Computed values

## rhombohedral N1 P3 Sc8 Se3 (space group No. 166)
DFT-r2SCAN results
mean interband ε2 from 800 to 2500 nm: 12

## LaPdPt4 (space group P-6m2)
DFT-r2SCAN results
bulk modulus: 185 GPa

## tetragonal SrPd8Ga4 intermetallic (space group No. 139)
DFT-r2SCAN results
absorption of a small sphere in water (400 to 700 nm): 19 μm²/μm³
absorption of a small sphere in water (700 to 1350 nm): 5.6 μm²/μm³

## tetragonal lanthanum cobalt gallium germanide La2Co4GaGe3 (space group No. 115)
DFT-r2SCAN results
volume: 17 Å³ per atom

## AcCdSi (space group Imma)
DFT-r2SCAN results
unscreened plasma energy of free electrons: 3.77 eV
least unscreened plasma energy over polarisations: 2.82 eV
lowest plasmon: 11.57 eV
sunlight absorbed by an opaque piece: 47 %
daylight through a 10 nm film: 25 %
width of hyperbolic range: 0.00 eV

## Y2SnAs (space group R-3m)
r2SCAN+rVV10 results
interband ε2 (0.5 eV): 4.6
interband ε2 (0.75 eV): 28
interband ε2 (1 eV): 28
interband ε2 (1.25 eV): 15
interband ε2 (1.5 eV): 13
interband ε2 (2 eV): 9.8

## orthorhombic SrLaRh2In4 intermetallic (space group No. 38)
DFT-r2SCAN results
bulk modulus: 70 GPa

## hexagonal magnesium rhodium indium germanide Mg3RhIn3Ge2 (space group No. 189)
DFT-r2SCAN results
plasma frequency: 4.96 eV
rms Fermi velocity: 8.11 ×10⁵ m/s
resistivity times mean free path: 17.1 ×10⁻¹⁶ Ω m²
lowest plasma frequency: 4.11 eV
highest plasma frequency: 6.32 eV
resistivity times mean free path along best axis: 11.5 ×10⁻¹⁶ Ω m²

## orthorhombic Ti5TaCo6 intermetallic (space group No. 71)
DFT-r2SCAN results
Curie temperature: 524 K
mean field temperature: 665 K
Curie Weiss temperature: 656 K
magnon bandwidth: 553 meV

## monoclinic BaAu11Sn intermetallic (space group No. 12)
DFT-r2SCAN results
states at the Fermi level: 0.25 per eV per atom

## orthorhombic La3GaSn2 intermetallic (space group No. 62)
DFT-r2SCAN results
electrons per atom (filled shells, Ga 4p): 2.1
band centre from the Fermi level (filled shells, Ga 4p): -2.42 eV
electrons per atom (filled shells, Sn 5s): 1.3
band centre from the Fermi level (filled shells, Sn 5s): -7.19 eV
electrons per atom (filled shells, Sn 5p): 2.8
band centre from the Fermi level (filled shells, Sn 5p): -1.87 eV

## hexagonal indium zirconium nitride InZr4N3 (space group No. 194)
DFT-r2SCAN results
interband ε2 (0.5 eV): 58
interband ε2 (0.75 eV): 51
interband ε2 (1 eV): 53
interband ε2 (1.25 eV): 46
interband ε2 (1.5 eV): 34
interband ε2 (2 eV): 25

## Sb4(P2Se6)3 (space group P21/c)
r2SCAN+rVV10 results
mean Bader charge (Sb): 1.06 e
mean Bader charge (P): 0.40 e
mean Bader charge (Se): -0.37 e

## RbAgPtF6 (space group P312)
DFT-r2SCAN results
electron density of states mass: 13 m_e
effective density of conduction states at 300 K: 1.2e+21 per cm³
distance to the next conduction band: 0.04 eV
hole density of states mass: 47 m_e
effective density of valence states at 300 K: 8.2e+21 per cm³
distance to the next valence band: 0.00 eV

## tetragonal SrMgRuGa2 intermetallic (space group No. 123)
DFT-r2SCAN results
permittivity at 633 nm (ε1): 12
permittivity at 633 nm (ε2): 11

## orthorhombic calcium niobium oxide CaNb2O4 (space group No. 57)
DFT-r2SCAN results
distance to the next valence band: 0.32 eV

## orthorhombic MgTi intermetallic (space group No. 67)
DFT-r2SCAN results
absorption of a small sphere in water (400 to 700 nm): 11 μm²/μm³
absorption of a small sphere in water (700 to 1350 nm): 3.6 μm²/μm³

## La2NiPd3Al4 (space group P-4m2)
DFT-r2SCAN results
electrons per atom (filled shells, La 5d): 2.1
band centre from the Fermi level (filled shells, La 5d): -2.38 eV
electrons per atom (filled shells, La 4f): 0.2
band centre from the Fermi level (filled shells, La 4f): -1.89 eV
electrons per atom (filled shells, Ni 3d): 8.9
band centre from the Fermi level (filled shells, Ni 3d): -1.78 eV

## tetragonal yttrium nickel platinum silicide Y2NiPt3Si4 (space group No. 115)
DFT-r2SCAN results
formation energy: -1.1 eV per atom

## Y6CuAl5 (space group Cmmm)
DFT-r2SCAN results
interband ε2 (3 eV): 15
interband ε2 (5 eV): 4.8

## orthorhombic nickel palladium telluride NiPdTe3 (space group No. 36)
DFT-r2SCAN results
nearest neighbours (Ni–Te): 2.62 Å
nearest neighbours (Pd–Te): 2.71 Å

## triclinic C9H9NO2S (space group No. 2)
r2SCAN+rVV10 results
volume: 10 Å³ per atom
experimental value: volume = 10.60 Å³/atom (296 K, diffraction)

## orthorhombic yttrium gallium silicide Y4Ga3Si (space group No. 25)
DFT-r2SCAN results
log moment slope with log volume: 0.19
hydrostatic bulk modulus: 76.8 GPa

## orthorhombic Zr5NbMn6 intermetallic (space group No. 71)
DFT-r2SCAN results
states at the Fermi level per eV per atom of its element (Zr 4d): 0.82
states at the Fermi level per eV per atom of its element (Nb 4d): 0.51
states at the Fermi level per eV per atom of its element (Mn 3d): 0.57

## tetragonal YGaSn2 intermetallic (space group No. 139)
DFT-r2SCAN results
field gradient Vzz (Y): -1.37 ×10²¹ V/m²
field gradient's asymmetry (Y): 0.00
field gradient Vzz (Ga): 8.92 ×10²¹ V/m²
field gradient's asymmetry (Ga): 0.00
quadrupole coupling size (Ga): 36.9 MHz
highest NQR line (Ga): 18.4 MHz

## monoclinic silver copper fluoride Ag2CuF6 (space group No. 14)
r2SCAN+U results
mean Bader basin volume (Ag): 15.6 Å³
mean Bader basin volume (Cu): 9.6 Å³
mean Bader basin volume (F): 13.8 Å³

## orthorhombic scandium cobalt silicide ScCoSi3 (space group No. 65)
DFT-r2SCAN results
elastic constant (C44): 65.7 GPa
elastic constant (C55): 66.2 GPa
elastic constant (C66): 85.8 GPa

## orthorhombic lithium calcium silicide Li2CaSi (space group No. 59)
DFT-r2SCAN results
resistivity times mean free path along worst axis: 188 ×10⁻¹⁶ Ω m²

## Sc4Ir3Pt (space group R-3m)
DFT-r2SCAN results
resistivity times mean free path along worst axis: 11.0 ×10⁻¹⁶ Ω m²

## Sc2MgTiN (space group P4/mmm)
DFT-r2SCAN results
shear modulus: 82.3 GPa
Young's modulus: 198 GPa
Poisson ratio: 0.20
density: 3.44 g/cm³
hydrostatic bulk modulus: 110 GPa
universal anisotropy index: 0.14

## cubic NbNi4Ir intermetallic (space group No. 216)
DFT-r2SCAN results
bulk modulus: 262 GPa

## orthorhombic chromium sulfide bromide (space group No. 59)
r2SCAN+rVV10 shifted to the HSE06 gap results
refractive index at long wavelengths: 2.62
electronic permittivity: 6.88
refractive index at 589 nm: 3.04
birefringence at long wavelengths: 0.487
birefringence at 589 nm: 1.123
onset of direct absorption at 1 per μm: 1.80 eV